First-principles data

We ran GGA-PBEsol on monoclinic AgBaBr6 (C2/m, no. 12) and found that its density of states within about 0.2 eV of the Fermi level is 0.360 states/eV per atom. When cubic Y3GeN (Pm-3m, no. 221) is calculated with GGA-PBEsol, the density of states within about 0.2 eV of the Fermi level is 0.554 states/eV per atom. When orthorhombic TaZrCrC3 (Imm2, no. 44) is calculated with mBEEF, the density of states within about 0.2 eV of the Fermi level is 0.230 states/eV per atom, the spin polarisation near the Fermi level is 33.83 % and the largest spin moment on one atom is 2.662 μB. When monoclinic NbMoAs3 (C2/m, no. 12) ((100) biaxial strain, ε = -2.4%) is calculated with r²SCAN+D3(BJ)-ATM, the density of states within about 0.2 eV of the Fermi level is 0.463 states/eV per atom. We ran r²SCAN+D3(BJ) on rhombohedral ordered AlP0.2As0.8 (R-3m, no. 166) and found that its density of states within about 0.2 eV of the Fermi level is 0.316 states/eV per atom. When cubic ordered Nb3Al0.5Ga0.5 (Pm-3, no. 200) is calculated with r²SCAN, the density of states within about 0.2 eV of the Fermi level is 1.326 states/eV per atom. We ran LAK on Y2ZrP3 (P-3m1) and found that its density of states within about 0.2 eV of the Fermi level is 0.261 states/eV per atom. When Ti4Al3 (P6/mmm) (+1% uniaxial strain along [11-20]) is calculated with vdW-DF-C09, the density of states within about 0.2 eV of the Fermi level is 0.592 states/eV per atom. When monoclinic Al3GaN2As2 (Cm, no. 8) is calculated with r²SCAN, the density of states within about 0.2 eV of the Fermi level is 0.018 states/eV per atom. When InB4N3P2 (R3m) is calculated with WC, the density of states within about 0.2 eV of the Fermi level is 0.083 states/eV per atom. We ran GGA-PBEsol on monoclinic Sn2ZnNa6 (C2/m, no. 12) and found that its density of states within about 0.2 eV of the Fermi level is 0.107 states/eV per atom. When rhombohedral NbBaAs2 (R-3m, no. 166) is calculated with GGA-PBEsol, the density of states within about 0.2 eV of the Fermi level is 0.646 states/eV per atom, the mean Fermi velocity is 3.480 10⁵ m/s, the shear modulus (Hill average) is 42.81 GPa, the Young's modulus (Hill average) is 108.9 GPa, the elastic constant C11 is 124.4 GPa and the elastic constant C12 is 38.05 GPa. When monoclinic Ag2Mn3Ir (Pm, no. 6) ((001) biaxial strain, ε = -3%) is calculated with LDA, the density of states within about 0.2 eV of the Fermi level is 0.708 states/eV per atom, the spin polarisation near the Fermi level is -1.75 % and the largest spin moment on one atom is 3.320 μB. We ran PBEsol+SOC on cubic Ni7V (Fm-3m, no. 225) and found that its density of states within about 0.2 eV of the Fermi level is 1.308 states/eV per atom, its largest spin moment on one atom is 0.526 μB and its largest orbital moment on one atom, in size is 0.057 μB. When trigonal Cu2YBaSi2 (P-3m1, no. 164) is calculated with MS-B86bl, the density of states within about 0.2 eV of the Fermi level is 0.439 states/eV per atom. We ran GGA-PBEsol on BaMg2Au2 (I4/mmm) (+1.5% uniaxial strain along [001], other dimensions held) and found that its density of states within about 0.2 eV of the Fermi level is 0.479 states/eV per atom, its energy relative to the unstrained cell is 1.073 meV/atom and its uniaxial stress, positive in tension is 1.097 GPa. We ran GGA-PBEsol on monoclinic Mo3Ti4 (Cm, no. 8) (at 15 GPa) and found that its density of states within about 0.2 eV of the Fermi level is 1.119 states/eV per atom. When cubic Bi2SnCd (Fm-3m, no. 225) is calculated with r²SCAN+SOC, the density of states within about 0.2 eV of the Fermi level is 0.640 states/eV per atom and the mean Fermi velocity is 6.957 10⁵ m/s. When Ir5Ni3 (I-4m2) (-2.4% biaxial strain in the (001) plane, other dimensions held) is calculated with GGA-PBEsol, the density of states within about 0.2 eV of the Fermi level is 1.443 states/eV per atom, the energy relative to the unstrained cell is 35.44 meV/atom and the mean in-plane stress, positive in tension is -19.92 GPa. We ran GGA-PBEsol on orthorhombic Sn3GaIn2Ag2 (C222, no. 21) ((100) biaxial strain, ε = -1%) and found that its density of states within about 0.2 eV of the Fermi level is 0.372 states/eV per atom. When tetragonal InPdMg5 (P4/mmm, no. 123) is calculated with GGA-PBEsol, the density of states within about 0.2 eV of the Fermi level is 0.350 states/eV per atom. When A15 Mo3Si (Pm-3n, no. 223) ((001) biaxial strain, ε = +1.5%) is calculated with GGA-PBEsol (remark: doubtful), the density of states within about 0.2 eV of the Fermi level is 0.509 states/eV per atom. When tetragonal Y2Mg (I4/mmm, no. 139) ((100) biaxial strain, ε = +1.5%) is calculated with HSE, the density of states within about 0.2 eV of the Fermi level is 0.831 states/eV per atom, the mean Fermi velocity is 2.946 10⁵ m/s, the energy relative to the unstrained cell is 3.087 meV/atom and the mean in-plane stress, positive in tension is 1.078 GPa. When ZrCoNi2Al4 (P4/mmm) is calculated with MS-B86bl, the density of states within about 0.2 eV of the Fermi level is 0.494 states/eV per atom. We ran HISS on tetragonal NiPt2Fe (P4/mmm, no. 123) (+1.5% equibiaxial strain in (001), other strain components zero) and found that its density of states within about 0.2 eV of the Fermi level is 0.203 states/eV per atom, its spin polarisation near the Fermi level is -31.20 % and its largest spin moment on one atom is 3.772 μB. When orthorhombic Ru5Mo (Cmmm, no. 65) (at 6 GPa) is calculated with LDA, the density of states within about 0.2 eV of the Fermi level is 1.032 states/eV per atom. When tetragonal I (I4/mmm, no. 139) is calculated with optB88-vdW, the density of states within about 0.2 eV of the Fermi level is 0.536 states/eV per atom. When L12 GaFe3 (-2.25% strain applied along the [111] axis) is calculated with r²SCAN+SOC, the density of states within about 0.2 eV of the Fermi level is 0.374 states/eV per atom, the largest spin moment on one atom is 2.501 μB and the largest orbital moment on one atom, in size is 0.046 μB. Measurements on unstrained GaFe3 (Fm-3m) find an ordered moment of 2.5 μB (for Fe). We ran HISS+SOC on Ti2GaC (R3m) (+1% uniaxial strain along [1-100]) and found that its density of states within about 0.2 eV of the Fermi level is 0.212 states/eV per atom and its mean Fermi velocity is 6.279 10⁵ m/s. We ran optB86b-vdW on tetragonal Ni2TaZn (P4/mmm, no. 123) and found that its density of states within about 0.2 eV of the Fermi level is 0.592 states/eV per atom. When CaCu2As2 (P4/nmm) is calculated with vdW-DF3-opt2, the density of states within about 0.2 eV of the Fermi level is 0.275 states/eV per atom. We ran r²SCAN+SOC on orthorhombic La4AsPTe2 (Pmm2, no. 25) (-3% equibiaxial strain in (001), other strain components zero) and found that its density of states within about 0.2 eV of the Fermi level is 0.321 states/eV per atom.